Calculated properties

compound & symmetry & system & method & remark & result & lab value \\
\hline
8H-ZnS & P63mc & +3% uniaxial strain along [0001] & DFT (PBE) & without LO-TO splitting & top zone-centre optical mode 315 cm^-1 & unstrained ZnS (F-43m): highest zone-centre phonon 277.5 cm⁻¹ (16 K, Raman scattering) \\
rock-salt titanium monocarbide & - & (001)-plane biaxial strain: -0.75% & MEAM (force field) & - & strain energy per atom 2.280 meV per atom; average of the two in-plane principal stresses (tension taken as positive) -4.570 GPa & - \\
spinel germanium(IV) nitride & - & (001)-plane biaxial strain: +1.5% & DFT (PBEsol) & without LO-TO splitting & top zone-centre optical mode 803 cm^-1 & unstrained Ge3N4 (Fd-3m): highest zone-centre phonon 856 cm⁻¹ (powder, Raman spectroscopy) \\
NiAl2 & P-3m1 & -1.6% uniaxial strain along [0001] & DFT (r2SCAN) & - & DOS near EF (about ±0.2 eV) 0.383 states/eV per atom & - \\
Sn2CdZnO4 & P4/mmm & - & AM05 & - & DOS near EF (about ±0.2 eV) 0.168 states/eV per atom & - \\
butter of antimony & R-3, rhombohedral & at a pressure of 1 GPa & r2SCAN+D3(BJ) & doubtful & average electron effective mass 1.55 m_e & - \\
Sn3Si & P6_3mc, hexagonal & - & revPBE & doubtful: it includes the strain energy of another functional's geometry & ΔEf 0.12 eV per atom & - \\
Mo4S3Te5 & Pm, monoclinic & - & DFT (LDA) & - & DOS near EF (about ±0.4 eV) 0.390 states/eV per atom & - \\
Gd3Mn2Ge3 & Cmcm & - & PBE+U & - & ΔEf -0.58 eV per atom & - \\
wurtzite aluminium nitride & P6_3mc, hexagonal & (0001)-plane biaxial strain: -0.5% & DFT (PBE) & - & lowest optical-branch frequency at the BZ center (negative for an imaginary mode) 235.4 cm^-1 & - \\
PbSnZnS3 & I4mm, tetragonal & - & DFT (PBEsol) & - & ΔEf -0.47 eV per atom & - \\
Fe2AlO4 spinel & Fd-3m & +2.4% shear strain between [001] and [110] & DFT (PBEsol) & - & DOS near EF (about ±0.4 eV) 0.431 states/eV per atom; largest single-site spin moment (m_max) 3.800 μB; strain energy per atom 1.388 meV per atom; shear stress 1.793 GPa & - \\
Nb3WO8 & Cmmm, orthorhombic & - & DFT (LDA) & - & DOS near EF (about ±0.4 eV) 0.453 states/eV per atom & - \\
ScGaAlN3 & Imm2 & - & DFT (PBE) & - & total (electronic + ionic) dielectric constant 79.1 & - \\
LaPtSb & F-43m, cubic & - & DFT (PBEsol) & - & Poisson's ratio νH in the Hill approximation 0.347; polycrystalline longitudinal sound velocity 3.792 km/s; polycrystalline transverse sound velocity 1.836 km/s; Debye temperature from elastic constants 208.0 K & - \\
TaTiC2 & P4/mmm & - & DFT (PBE) & - & DOS near EF (about ±0.2 eV) 0.296 states/eV per atom; average vF 6.970 10⁵ m/s & - \\
YHF & F-43m, cubic & at a pressure of 4 GPa & DFT (r2SCAN) & - & average volume per atom 12.6 Å^3/atom & - \\
BaPb2Zr3O9 & Amm2, orthorhombic & +3% [100] uniaxial strain & DFT (PBEsol) & - & lattice parameter along the a axis 12.82 Å; b lattice parameter 5.839 Å; c lattice constant 5.930 Å; volumetric mass density 7.253 g/cm^3; average nearest-neighbor distance 2.151 Å; shortest Pb–neighbor distance in the first coordination shell 2.350 Å & - \\
CdBi4Te7 & P-3m1 & - & GLLB-SC & - & average electron effective mass 0.16 m_e & - \\
LiH & Fm-3m & +1% uniaxial strain along [111] & HSE06@PBE & - & theoretical minimum direct band gap 3.990 eV & - \\
SnSSe & P1, triclinic & - & DFT (PBEsol) & - & average volume per atom 28.8 Å^3/atom & - \\
NbTa2C3 & P-3m1, trigonal & - & DFT (PBE) & - & average volume per atom 11.2 Å^3/atom & - \\
Cs4GaNbBr12 & R-3m, rhombohedral & +0.5% [1-100] uniaxial strain & PET-OMAD-S (machine-learned potential) & - & average volume per atom 34.0 Å^3/atom & - \\
SrSnO2 & R3m, rhombohedral & - & HSE06@PBE & - & theoretical minimum direct band gap 3.347 eV & - \\